## KNbO3 [Pm-3m], +2.4% uniaxial strain along [111]
GW (G0W0 from PBE) results
calculated minimum vertical band gap: 2.975 eV

## monoclinic AlGa2N3 [Cc, #9]
PBEsol results
calculated minimum vertical band gap: 2.470 eV
experiment: AlGa2N3 (alloy, P63mc): band gap 4.09 eV (film, photoluminescence peak)

## HfZrSe4 [P-3m1], +2.25% biaxial strain in the (0001) plane
LDA results
remark: doubtful: the gap is so narrow that the bands may be crossed or inverted
calculated minimum vertical band gap: 0.740 eV

## tetragonal CdSnGe2O4 [I4mm, #107]
LDA results
calculated minimum vertical band gap: 1.000 eV

## rhombohedral In2Ga2P3As [R3m, #160]
r²SCAN results
calculated minimum vertical band gap: 0.618 eV

## trigonal Ga2TeSe [P3m1, #156], biaxial ε_∥ = +1.6%, (0001) plane
r2SCAN+D4 results
calculated minimum vertical band gap: 0.515 eV
experiment: GaTe0.5Se0.5 (alloy, monoclinic, C2/m): band gap 1.8 eV (nanostructure, photoluminescence)

## Li8SiGeO8 [Amm2], -1.6% uniaxial strain along [010]
HSE06@PBE results
calculated minimum vertical band gap: 6.547 eV

## rhombohedral Al7As4Sb3 [R3m, #160], biaxial ε_∥ = +1%, (0001) plane
LDA results
calculated minimum vertical band gap: 0.696 eV

## tetragonal SnSiC2 [P-4m2, #115], biaxial ε_∥ = -1%, (100) plane
GW (G0W0 from PBE) results
calculated minimum vertical band gap: 2.628 eV

## trigonal Sn2S3Se [P3m1, #156]
HSE06@PBE results
calculated minimum vertical band gap: 1.751 eV

## trigonal WMoS3Se [P3m1, #156]
rev-vdW-DF2 results
calculated minimum vertical band gap: 1.615 eV

## orthorhombic SnSiO4 [Cmmm, #65]
HSE06@PBE results
calculated minimum vertical band gap: 3.663 eV

## cubic Rb2LuAgI6 [Fm-3m, #225], lattice parameters set to K2LuAgI6 values
PBE0@PBE results
calculated minimum vertical band gap: 4.036 eV

## indium monotelluride, ultrathin sheet, lattice parameters set to InSe values
HSE06 results
calculated minimum vertical band gap: 2.542 eV

## trigonal Zn6S3SeTe2 [P3m1, #156], biaxial ε_∥ = -0.8%, (0001) plane
HSE06@PBE results
calculated minimum vertical band gap: 1.189 eV

## rhombohedral InScO3 [R-3, #148]
LDA results
calculated minimum vertical band gap: 3.640 eV

## trigonal Mo2Se3Te [P3m1, #156], biaxial ε_∥ = -1.6%, (0001) plane
GLLB-SC results
calculated minimum vertical band gap: 1.515 eV
experiment: Mo2Se3Te (alloy, P63/mmc): optical gap 1.42 eV (1 layer, photoluminescence peak)

## Sr2HfZrO6 [P4/mmm]
PBE results
calculated minimum vertical band gap: 3.726 eV

## GeSe, sheet
HSE03 results
calculated minimum vertical band gap: 1.188 eV

## tetragonal Cd5S2Se2Te [I-4m2, #119], biaxial ε_∥ = +0.75%, (100) plane
r2SCANh results
calculated minimum vertical band gap: 1.402 eV

## beta-copper(I) tetraiodomercurate(II) [I-42m, #121], ε_[110] = +1.2%, uniaxial
HSE06 results
calculated minimum vertical band gap: 1.713 eV
experiment: Cu2HgI4 (I-42m): band gap 1.96 eV (film, optical measurement)

## tetragonal Ba2ZrSnO6 [P4/mmm, #123], biaxial ε_∥ = +3%, (100) plane
PBE results
calculated minimum vertical band gap: 2.097 eV
experiment: unstrained BaZr0.5Sn0.5O3 (alloy, Pm-3m): band gap 4.2 eV (UV-vis diffuse reflectance at room temperature)

## monoclinic HfPtSe4 [P2/m, #10], ε_[001] = +1.5%, uniaxial
GW (G0W0 from PBE) results
calculated minimum vertical band gap: 1.086 eV

## 2H-aluminum phosphide, lattice parameters set to GaP values
rev-vdW-DF2 results
calculated minimum vertical band gap: 2.383 eV
experiment: unstrained AlP (zincblende, F-43m): smallest direct gap 3.63 eV (4 K, optical)